Simulation summary

Cd5Se4Te (Cm, #8), neutral Se vacancy (VSe) (site 1 of 4), 30-site supercell
functional: LAK
calculated max. energy gap near EF: 0.944 eV
calculated HOMO-LUMO gap: 0.944 eV
measured: CdSe0.8Te0.2 (alloy, P63mc): band gap 1.56 eV (film, optical absorption)

SnGeO2 (P4/nmm), neutral O interstitial, 32-atom cell
functional: HSE06@PBE
calculated max. energy gap near EF: 1.883 eV
calculated HOMO-LUMO gap: 1.883 eV

MoSe2, sheet
functional: DFT-HSE06
calculated max. energy gap near EF: 2.068 eV
calculated HOMO-LUMO gap: 2.068 eV

Ga3PO7 (R3m, #160)
functional: PBE0@PBE
calculated max. energy gap near EF: 6.337 eV
calculated HOMO-LUMO gap: 6.337 eV

monoclinic LaTaO4 (P21/c, #14)
functional: HSE06@PBE
calculated max. energy gap near EF: 5.378 eV
calculated HOMO-LUMO gap: 5.378 eV

Hf3ZrO8 (P-4m2, #115), neutral interstitial Zr (Zr_i), 48-site supercell
functional: DFT-HSE06
calculated max. energy gap near EF: 3.171 eV
calculated HOMO-LUMO gap: 1.493 eV

rutile-type SiO2, Ag-for-Si substitution (AgSi), 1 in every 8 substituted
functional: DFT-PBE
calculated max. energy gap near EF: 3.329 eV
calculated HOMO-LUMO gap: 0.000 eV
measured: undoped SiO2 (P42/mnm): optical gap 8.75 eV (single crystal, 290 K, optical absorption threshold)

MgZn5S3Te3 (Pm, #6), neutral Te vacancy (VTe) (site 2 of 3), 24-site supercell
functional: DFT-PBEsol
calculated max. energy gap near EF: 1.142 eV
calculated HOMO-LUMO gap: 1.142 eV

La2FeAlO6 (R-3, #148)
functional: B3LYP
remark: not the ground state
calculated max. energy gap near EF: 3.632 eV
calculated HOMO-LUMO gap: 3.632 eV
maximum site-projected spin moment: 3.987 μB

LiAgF2 (I-42d, #122), Zn-for-Li substitution (ZnLi), 1 in every 8 substituted
functional: DFT-PBE
calculated max. energy gap near EF: 1.254 eV
calculated HOMO-LUMO gap: 0.000 eV

In2BAlN4 (I-4)
functional: HSE06+D3(BJ)
calculated max. energy gap near EF: 2.605 eV
calculated HOMO-LUMO gap: 2.605 eV

GeSi3 (P3m1, #156), Sb-for-Si substitution (SbSi) (site 8 of 9), 1 in every 27 substituted
functional: r2SCAN+rVV10
calculated max. energy gap near EF: 0.370 eV
calculated HOMO-LUMO gap: 0.000 eV

Si2GeSn (P-4m2, #115), neutral Ge-on-Sn antisite defect (GeSn), 32-site supercell
functional: DFT (LDA)
calculated max. energy gap near EF: 0.327 eV
calculated HOMO-LUMO gap: 0.327 eV

K2SnCl6 (P21/c), Na substituting for K, 1 in 8
functional: HSE06@PBE
calculated max. energy gap near EF: 4.321 eV
calculated HOMO-LUMO gap: 4.321 eV

Mg5Zn2O7 (C2/m, #12)
functional: PBE0@PBE
calculated max. energy gap near EF: 5.652 eV
calculated HOMO-LUMO gap: 5.652 eV

MgZnO2 (P3m1, #156)
functional: DFT (LDA)
calculated max. energy gap near EF: 1.382 eV
calculated HOMO-LUMO gap: 1.382 eV
measured: MgZnO2 (alloy, P63mc): band gap 4.5 eV (film)

GaAlN2 (R-3m), C substituting for N, 12.5% C
functional: PBE0
calculated max. energy gap near EF: 1.877 eV
calculated HOMO-LUMO gap: 0.000 eV
total spin magnetic moment of the cell: 0.999 μB
maximum site-projected spin moment: 0.291 μB

YSc2InN4 (I-4m2, #119), neutral Y-on-Sc antisite defect (YSc) (site 1 of 2), 32-site supercell
functional: DFT-PBEsol
calculated max. energy gap near EF: 0.667 eV
calculated HOMO-LUMO gap: 0.667 eV

Li2MnN2 (P-3m1, #164), neutral N vacancy (VN), 45-site supercell
functional: r2SCAN+rVV10
calculated max. energy gap near EF: 0.832 eV
calculated HOMO-LUMO gap: 0.000 eV

MgZn3O4 (P3m1)
functional: DFT (LDA)
calculated max. energy gap near EF: 1.155 eV
calculated HOMO-LUMO gap: 1.155 eV
measured: MgZn3O4 (alloy, P63mc): band gap 3.83 eV (film, optical absorption)

NaCrSe2 (R-3m)
functional: B3LYP
calculated max. energy gap near EF: 1.892 eV
calculated HOMO-LUMO gap: 1.892 eV
maximum site-projected spin moment: 2.991 μB
measured: ordered moment 2.3 μB (for Cr, neutron diffraction)

CsLiH4SO5 (Cm, #8), neutral O vacancy (VO) (site 1 of 4), 24-site supercell
functional: DFT-r2SCAN
calculated max. energy gap near EF: 4.822 eV
calculated HOMO-LUMO gap: 4.822 eV

GaAlPSb (R3m, #160)
functional: PBE0@PBE
calculated max. energy gap near EF: 1.522 eV
calculated HOMO-LUMO gap: 1.522 eV

TiSiC2 (R3m), under -1% of biaxial strain in the (0001) plane (on the ordered crystal's own axes)
functional: DFT-PBE
calculated max. energy gap near EF: 1.253 eV
calculated HOMO-LUMO gap: 1.253 eV

Cd5HgS6 (P3m1)
functional: DFT-r2SCAN
calculated max. energy gap near EF: 1.047 eV
calculated HOMO-LUMO gap: 1.047 eV

LuScB2S6 (R-3), Pb substituting for Lu, 1 in 4
functional: DFT-PBEsol
calculated max. energy gap near EF: 1.438 eV
calculated HOMO-LUMO gap: 0.000 eV

InAl5N6 (P3m1, #156), neutral Al-on-In antisite defect (AlIn), 48-site supercell
functional: HSE06@PBE
calculated max. energy gap near EF: 3.307 eV
calculated HOMO-LUMO gap: 3.307 eV

Mg4HfTiO8 (P2221, #17)
functional: DFT-PBEsol
calculated max. energy gap near EF: 3.598 eV
calculated HOMO-LUMO gap: 3.598 eV

KAlTe2 (I4/mcm, #140), Ge-for-Al substitution (GeAl), (001)-oriented, in-plane biaxial strain of -2%, 1 of 8 sites doped
functional: AM05
calculated max. energy gap near EF: 0.904 eV
calculated HOMO-LUMO gap: 0.000 eV

GeSi9 (Cm, #8)
functional: GFN1-xTB (tight binding)
remark: doubtful: the k-points may have missed a band edge, or a crossing of bands
calculated max. energy gap near EF: 0.498 eV
calculated HOMO-LUMO gap: 0.498 eV

Zn6S2Se3Te (P3m1, #156), neutral Se-on-S antisite defect (SeS) (site 2 of 2), 36-site supercell
functional: HSE06@PBE
remark: doubtful: the cell may not be fully relaxed
calculated max. energy gap near EF: 1.229 eV
calculated HOMO-LUMO gap: 1.229 eV

Al3InN4 (P-43m, #215)
functional: DFT-HSE06
calculated max. energy gap near EF: 3.763 eV
calculated HOMO-LUMO gap: 3.763 eV